Computed values

According to GGA-PBEsol, Mg2La2Ag2Si3Ge [C2] (remark: without LO-TO splitting) has a highest optical phonon frequency at Γ of 414 cm^-1.
According to r²SCAN, yttrium oxyorthogermanate [No. 36] (+2% biaxial strain in the (001) plane) (remark: without LO-TO splitting) has a highest optical phonon frequency at Γ of 814 cm^-1.
At the GGA-PBEsol level, SnHg2ZnTe4 [No. 115] (remark: without LO-TO splitting) shows a highest optical phonon frequency at Γ of 171 cm^-1.
According to GGA-PBEsol, In3GaAs4 [No. 115] (remark: without LO-TO splitting) has a highest optical phonon frequency at Γ of 239 cm^-1.
At the PET-MAD-S 1.6 (machine-learned potential) level, Zr6RuAlC4 [No. 187] (remark: without LO-TO splitting) shows a highest optical phonon frequency at Γ of 611 cm^-1.
At the r²SCAN level, Co2NiGe2 [No. 160] (remark: without LO-TO splitting) shows a highest optical phonon frequency at Γ of 280 cm^-1.
At the GGA-PBEsol level, MgAg2Al2 [No. 12] (+2.4% biaxial strain in the (001) plane) (remark: without LO-TO splitting) shows a highest optical phonon frequency at Γ of 311 cm^-1.
At the HSE06 level, Ra2AuInO4 [No. 123] (+0.75% biaxial strain in the (110) plane) (remark: without LO-TO splitting) shows a highest optical phonon frequency at Γ of 626 cm^-1.
According to HSE06, Si3C [No. 164] (+2% uniaxial strain along [11-20]) (remark: without LO-TO splitting) has a highest optical phonon frequency at Γ of 775 cm^-1.
According to GGA-PBEsol, Ta4CuGa [No. 97] (remark: without LO-TO splitting) has a highest optical phonon frequency at Γ of 282 cm^-1.
At the r²SCAN level, Sb3AlAs4 [No. 156] (remark: doubtful: it relaxed to a cell whose proportions differ from the given one's by over 8%; without LO-TO splitting) shows a highest optical phonon frequency at Γ of 419 cm^-1.
According to GGA-PBEsol, La2ZnPtO6 [R-3] (remark: without LO-TO splitting) has a highest optical phonon frequency at Γ of 650 cm^-1.
According to GGA-PBEsol, W3N [P6322] (remark: without LO-TO splitting) has a highest optical phonon frequency at Γ of 638 cm^-1.
According to GGA-PBEsol, CrMoPt8 [No. 83] (remark: without LO-TO splitting) has a highest optical phonon frequency at Γ of 212 cm^-1.
At the PBEsol+D4 level, nitrogen monosulfide [No. 14] (at 3 GPa) (remark: without LO-TO splitting) shows a highest optical phonon frequency at Γ of 945 cm^-1.
According to GGA-PBEsol, RhGaS [No. 31] (-1% uniaxial strain along [010]) (remark: without LO-TO splitting) has a highest optical phonon frequency at Γ of 412 cm^-1.
At the GGA-PBEsol level, α-aluminum orthoarsenate (+1.5% biaxial strain in the (0001) plane, other dimensions held) (remark: without LO-TO splitting) shows a highest optical phonon frequency at Γ of 992 cm^-1.
In the lab, CuO (monoclinic (tenorite), C2/c) shows a highest zone-centre phonon of 625 cm⁻¹ (powder, 300 K, Raman spectroscopy). At the GGA-PBEsol level, zinc-blende copper monoxide (remark: without LO-TO splitting) shows a highest optical phonon frequency at Γ of 330 cm^-1.
At the r2SCAN+D3(BJ) level, Tl3Ga3SeS2Te3 [No. 1] (remark: without LO-TO splitting) shows a highest optical phonon frequency at Γ of 343 cm^-1.
At the PET-OMAD-S+D3(BJ) (machine-learned potential) level, AlSe [R-3m] (on the lattice of AlTe) (remark: without LO-TO splitting) shows a highest optical phonon frequency at Γ of 426 cm^-1.
According to GGA-PBEsol, YZn2Al [No. 38] (remark: without LO-TO splitting) has a highest optical phonon frequency at Γ of 363 cm^-1.
According to PET-MAD-S 1.6 (machine-learned potential), YPtZnAl2 [I4mm] (remark: without LO-TO splitting) has a highest optical phonon frequency at Γ of 335 cm^-1.
At the r2SCAN+D3(BJ) level, SnGeSe4 [C2/m] (+1.5% biaxial strain in the (100) plane, other dimensions held) (remark: without LO-TO splitting) shows a highest optical phonon frequency at Γ of 266 cm^-1.
According to PET-OMat-S (machine-learned potential), NbTiZnIn [No. 99] (remark: without LO-TO splitting) has a highest optical phonon frequency at Γ of 236 cm^-1.
At the r²SCAN level, KAgF6 [R-3m] (at 3 GPa) (remark: without LO-TO splitting) shows a highest optical phonon frequency at Γ of 641 cm^-1.
According to MACE-MPA-0 (machine-learned potential), ZrIrCoAl [No. 216] (+2.4% biaxial strain in the (001) plane) (remark: without LO-TO splitting) has a highest optical phonon frequency at Γ of 298 cm^-1.
At the PET-MAD-S 1.6 (machine-learned potential) level, Rb2SCl6 [No. 225] (remark: without LO-TO splitting) shows a highest optical phonon frequency at Γ of 362 cm^-1.
According to PET-MAD-S 1.6 (machine-learned potential), dimolybdenum trioxide [No. 167] (+0.5% uniaxial strain along [11-20]) (remark: without LO-TO splitting) has a highest optical phonon frequency at Γ of 660 cm^-1.
At the GGA-PBEsol level, HgZn5S4Se2 [No. 156] (remark: without LO-TO splitting) shows a highest optical phonon frequency at Γ of 332 cm^-1.
At the r²SCAN level, cesium hexaiodotitanate [No. 225] (remark: without LO-TO splitting) shows a highest optical phonon frequency at Γ of 198 cm^-1.
At the MACE-MPA-0 (machine-learned potential) level, MgZrFe4 [No. 216] (remark: without LO-TO splitting) shows a highest optical phonon frequency at Γ of 261 cm^-1.
At the PET-OMAD-S (machine-learned potential) level, Sr2Cu2Zn [Immm] (remark: without LO-TO splitting) shows a highest optical phonon frequency at Γ of 211 cm^-1.